Pt63K [Fm-3m, no. 225] by r2SCAN → volume 15.4 Å³ per atom
Sr3Ir [Cmcm] by rev-vdW-DF2 → volume 35.1 Å³ per atom
Pd8AgCs15I16Cl32 [C2, no. 5] by HSEsol → volume 32.9 Å³ per atom
Nb4BS4 [I4/mcm, no. 140] by r2SCAN → volume 26.5 Å³ per atom
ThCa2BaRb2O6 [C2/m, no. 12] by HSEsol → volume 17.2 Å³ per atom
Cu4Nb5Si4 [I4/m, no. 87] by r2SCAN → volume 14.3 Å³ per atom; vs expt.: volume = 14.38 Å³/atom (diffraction)
RuCrLa2O6 [P21/c, no. 14] by r2SCAN → volume 12.2 Å³ per atom
ScZn2SbO6 [R3, no. 146] by r2SCAN → volume 11.1 Å³ per atom
V7Gd8O24 [P-1, no. 2] by r2SCAN+U → volume 11.7 Å³ per atom
MgAl2As2Te [Cmc21] by r2SCAN → volume 26.1 Å³ per atom
ZrSrBaO4 [Pnma, no. 62] by HSE06 → volume 16.1 Å³ per atom
V12O13 [P-1, no. 2] by HSE06 → volume 10.1 Å³ per atom
Cu4LaCa2O8 [P2/c, no. 13] by r2SCAN → volume 12.7 Å³ per atom
Re2Ta3Mg2Na [P4/mmm, no. 123] by r2SCAN → volume 19.6 Å³ per atom
IrOsSbTeS2 [Pca21] by r2SCAN+rVV10 → volume 18.4 Å³ per atom
AlCo2Mn2 [I4/mmm, no. 139] by r2SCAN → volume 12.3 Å³ per atom